Simulation summary

B2 PtSc by DFT (r2SCAN) => formation energy -1.3 eV atom⁻¹; vs measured: formation enthalpy -209.6 kJ/mol
D023 hafnium trialuminide by DFT (r2SCAN) => formation energy -0.4 eV atom⁻¹; vs measured: formation enthalpy -148 kJ/mol (powder, 300 K, high-temperature direct drop calorimetry)
B2 ruthenium monosilicide by DFT (r2SCAN) => formation energy -0.7 eV atom⁻¹; vs measured: RuSi (phase not stated): formation enthalpy -84.5 kJ/mol (298 K)
Ga<sub>2</sub>Au in No. 225 by DFT (r2SCAN) => formation energy -0.2 eV atom⁻¹
half-Heusler hafnium nickel stannide by HSE06+D3 => formation energy -0.8 eV atom⁻¹
ordered Cd<sub>0.8</sub>Zn<sub>0.2</sub>S in No. 160 by r2SCAN+rVV10 => formation energy -0.8 eV atom⁻¹
Pt<sub>2</sub>LaSi<sub>2</sub> in No. 129 by DFT (r2SCAN) => formation energy -1.2 eV atom⁻¹
CoBaSbH<sub>2</sub> in No. 194 by DFT (r2SCAN) => formation energy -0.5 eV atom⁻¹
Zr<sub>9</sub>S<sub>2</sub> in No. 141 by DFT (r2SCAN) => formation energy -0.7 eV atom⁻¹
Cs2Se3 in Cmc21 by r2SCAN+rVV10 => formation energy -1.0 eV atom⁻¹
ZnSr<sub>2</sub>P<sub>2</sub> in No. 139 by DFT (r2SCAN) => formation energy -1.0 eV atom⁻¹
Fe<sub>3</sub>LaBa<sub>2</sub>O<sub>9</sub> in No. 164 by DFT (r2SCAN) => formation energy -2.4 eV atom⁻¹
sphalerite-type cadmium(II) selenide by r2SCAN+rVV10 => formation energy -0.7 eV atom⁻¹; vs measured: CdSe (P63mc): formation enthalpy -32.6 kcal/mol (300 K)
palladium diphosphide (PdP<sub>2</sub>) in No. 15 by DFT (r2SCAN) => formation energy -0.5 eV atom⁻¹
Na<sub>6</sub>OTe<sub>2</sub> in No. 164 by r2SCAN+rVV10 => formation energy -1.2 eV atom⁻¹
YCu in Cmcm by DFT (r2SCAN) => formation energy -0.2 eV atom⁻¹; vs measured: YCu (Pm-3m): formation enthalpy -39 kJ/mol